Simulation summary

In experiments on Ca4LaO(BO3)3 (Cm), the volume is 13.01 Å³/atom (diffraction). hybrid DFT (HSE06) gives monoclinic lanthanum calcium oxyborate in Cm a cell volume per atom of 13.0 Å3/atom.
DFT-PBE predicts that orthorhombic silver tungstate in Pnn2 has a cell volume per atom of 14.4 Å3/atom.
In experiments on Mg2Sn (Fm-3m), the volume is 25.73 Å³/atom (diffraction). r2SCAN+rVV10 gives antifluorite magnesium stannide a cell volume per atom of 25.5 Å3/atom.
Experiment gives CuH (P63mc) a volume of 8.36 Å³/atom (diffraction). DFT (r2SCAN) gives wurtzite copper hydride a cell volume per atom of 7.8 Å3/atom.
Experiment gives PtSb2 (Pa-3) a volume of 22.28 Å³/atom (diffraction). DFT-PBEsol predicts that pyrite-type platinum diantimonide in Pa-3 has a cell volume per atom of 22.5 Å3/atom.
Experiment gives NbI5 (P-1) a volume of 37.95 Å³/atom (diffraction). r2SCAN0 predicts that NbI5 in P-1 has a cell volume per atom of 42.0 Å3/atom.
HSE06+D3 predicts that defect chalcopyrite zinc indium telluride has a cell volume per atom of 31.9 Å3/atom.
Measurements on TbB4 (P4/mbm) find a volume of 10.25 Å³/atom (diffraction). MS2 predicts that tetragonal terbium tetraboride in P4/mbm has a cell volume per atom of 10.0 Å3/atom.
When ZrNiSn (F-43m) is measured, the volume is 19.04 Å³/atom (diffraction). hybrid DFT (HSE06) predicts that half-Heusler zirconium nickel tin has a cell volume per atom of 18.9 Å3/atom.
In experiments on Ag2CrO4 (Pnma), the volume is 13.99 Å³/atom (diffraction). RPBE predicts that orthorhombic silver chromate in Pnma (remark: it relaxed far from the starting structure) has a cell volume per atom of 21.2 Å3/atom.
Measurements on CsSnI3 (Pnma) find a volume of 43.59 Å³/atom (300 K, diffraction). r2SCAN+D4 gives Y-cesium tin iodide a cell volume per atom of 44.5 Å3/atom.
Experimentally, Ti2CS (P63/mmc) has a volume of 12.49 Å³/atom (diffraction). r2SCAN, at 300 K with vibrations gives Ti2CS in P63/mmc a cell volume per atom of 12.6 Å3/atom.
In the lab, Ca3Al2Si3O12 (Ia-3d) shows a volume of 9.80 Å³/atom (293 K, diffraction). r2SCAN+D4 gives grossular (Ca3Al2Si3O12) a cell volume per atom of 10.3 Å3/atom.
DFT (r2SCAN) gives monoclinic cobalt phosphorus trisulfide in C2/m a cell volume per atom of 19.9 Å3/atom.
r2SCAN0 gives 1T-hafnium ditelluride in P-3m1 a cell volume per atom of 32.6 Å3/atom.
In the lab, Na3PS4 (P-421c) shows a volume of 21.44 Å³/atom (300 K, diffraction). r2SCAN0 gives tetragonal sodium thiophosphate a cell volume per atom of 21.2 Å3/atom.
Measurements on YbFe2O4 (R-3m) find a volume of 12.33 Å³/atom (diffraction). r2SCAN+D3 gives YbFe2O4 in R-3m a cell volume per atom of 12.1 Å3/atom.
optB86b-vdW predicts that L21 Pd2ZrSn has a cell volume per atom of 17.9 Å3/atom.
In experiments on NaMnF3 (Pnma), the volume is 12.76 Å³/atom (diffraction). HSEsol predicts that perovskite sodium manganese trifluoride has a cell volume per atom of 12.4 Å3/atom.
In the lab, CoS2 (Pa-3) shows a volume of 14.16 Å³/atom (295 K, diffraction). r2SCAN+D4 predicts that pyrite cobalt disulfide has a cell volume per atom of 13.9 Å3/atom.
Experimentally, PbBrF (P4/nmm) has a volume of 22.10 Å³/atom (diffraction). r2SCAN, at 300 K with vibrations gives PbBrF in P4/nmm a cell volume per atom of 23.2 Å3/atom.
As measured, AlO(OH) (Pmn21) has a volume of 7.05 Å³/atom (diffraction). HSEsol gives AlO(OH) in Pmn21 a cell volume per atom of 6.9 Å3/atom.
HSE06+D3 predicts that chalcopyrite cadmium silicon arsenide has a cell volume per atom of 23.0 Å3/atom.
HSE06+D3 predicts that cubic GdAl2 in Fd-3m has a cell volume per atom of 19.4 Å3/atom.